DFT results

We ran MGGAC on the (110) surface of YZn4Ga2 (space group Cmmm) (11.6 Å film) and found that its electron work function is 4.6 eV.

We ran HSE06 on a Pb-on-Al substitution in chalcopyrite copper aluminum disulfide (space group I4̄2d) (sublattice concentration 1/8) and found that its calculated largest gap near E_F is 1.952 eV and its calculated E_gap (HOMO-LUMO) is 0.000 eV. In experiments on undoped CuAlS2 (chalcopyrite, I-42d), the band gap is 3.35 eV.

We ran r2SCAN on trigonal BaSrPd₂P₂ (space group P3̄m1) and found that its average volume per atom is 23 Å³/atom.

We ran PBEsol on the (110) surface of ZrPtZnIn (space group F-43m) (6.9 Å film) and found that its D(E) averaged from about 0.2 eV below to about 0.2 eV above E_F is 0.643 states/eV per atom.

When hexagonal cesium lithium molybdate (space group P6₃) is calculated with PBEsol (remark: doubtful), the orientationally averaged effective hole mass (harmonic average) is 6.289 m0.

We ran optB88-vdW on a neutral vacant Se site (site 2 of 3) in monoclinic HfTiSe₃Te (space group Pm) (cell size N_atoms = 24) and found that its D(E) averaged from about 0.4 eV below to about 0.4 eV above E_F is 0.523 states/eV per atom.

When rhombohedral Ga₇Te₁₀ (space group R32) is calculated with r2SCAN+SOC (remark: doubtful: it includes the strain energy of another functional's geometry), the enthalpy of formation is -0.4 eV/atom. Experiment gives it a formation enthalpy of -958 kJ/mol (relying on a tabulated enthalpy of Ga₂Te₃, at 298 K, by the electromotive force method).

When a tetragonal FePt₂(001) slab (space group I4/mmm) (5.7 Å thick film) is calculated with PBEsol+DMFT, the largest persistent d-electron local moment in the paramagnet is 2.783 Bohr magnetons and the max. d-shell μ_inst is 2.966 Bohr magnetons.

We ran PBEsol on a Hf-on-Ru substitution in CsCl-type ruthenium monosilicide (sublattice concentration 1/16) and found that its D(E) averaged from about 0.4 eV below to about 0.4 eV above E_F is 0.345 states/eV per atom.

We ran HSE06+D3 on monoclinic ordered CdI₁.₅Br₀.₅ (space group Pm) and found that its average distance d_avg from Br to the 3 nearest atoms is 2.848 angstrom and its average distance d_avg from I to the 3 nearest atoms is 2.984 angstrom.

We ran r2SCAN on tetragonal lithium thiogallate (space group I4̄2d) and found that its electron effective mass is 0.37 m0.

We ran r2SCAN on a neutral Mg-on-Cd antisite defect (site 2 of 2) in monoclinic Mg₃Cd₂Zn₃S₈ (space group Pm) (cell size N_atoms = 32) and found that its average displacement of first-nearest-neighbor atoms away from the defect site is -0.077 angstrom and its largest displacement magnitude among host-lattice atoms is 0.096 angstrom.

We ran r2SCAN on a P-on-As substitution (site 4 of 4) in monoclinic ordered In₀.₇₅Ga₀.₂₅As (space group Pm) (sublattice concentration 1/16) and found that its ΔE_sub is 0.0 eV.

We ran r2SCAN+D3(BJ)-ATM on a tetragonal TiTa₄Mo₅(110) slab (space group P4/mmm) (9.0 Å thick film) and found that its electron work function is 4.7 eV.

When a rhombohedral barium hafnium sulfide(101̄0) slab (space group R3̄c) (4.1 Å thick film) is calculated with r2SCAN, the specific surface energy is 0.4 J/m2.

We ran PBEsol+DMFT on monoclinic TaMn₂S₆ (space group C2/m) and found that its largest persistent d-electron local moment in the paramagnet is 2.693 Bohr magnetons and its max. d-shell μ_inst is 3.019 Bohr magnetons.

We ran PBEsol on Ga substituting for In (site 1 of 3) in ScIn3S6 (space group R3) (1 in 12) and found that its calculated largest gap near E_F is 1.413 eV and its calculated E_gap (HOMO-LUMO) is 1.413 eV.

We ran HSE06 on monoclinic RbK₃Te₂Br₈I₄ (space group Pm) and found that its enthalpy of formation is -1.1 eV/atom.

When the (11-20) surface of CrN2 (space group P-6m2) (9.4 Å film) is calculated with r2SCAN (remark: doubtful), the calculated VBM–CBM gap is 0.0 eV.

We ran WC on a rhombohedral AlNbC₂(112̄0) slab (space group R3̄m) (9.3 Å thick film) (remark: doubtful: it includes the strain energy of another functional's geometry) and found that its specific surface energy is 3.0 J/m2.

When tetragonal BaNb₇O₉ (space group P4/mmm) is calculated with PBEsol, the D(E) averaged from about 0.4 eV below to about 0.4 eV above E_F is 0.273 states/eV per atom.

When Ti substituting for Cr in CrGa4 (space group R-3m) (1 in 5) is calculated with PBEsol, the D(E) averaged from about 0.4 eV below to about 0.4 eV above E_F is 0.467 states/eV per atom.

We ran LDA on a Na-on-Ge substitution in monoclinic Ge₂N₂O (space group Cm) (sublattice concentration 1/12) (remark: doubtful: it includes the strain energy of another functional's geometry) and found that its ΔE_sub is 7.0 eV.

When a W-on-Ta substitution in monoclinic TaNbNi₂Al₄ (space group Cm) (sublattice concentration 1/4) is calculated with PBEsol, the D(E) averaged from about 0.4 eV below to about 0.4 eV above E_F is 0.715 states/eV per atom.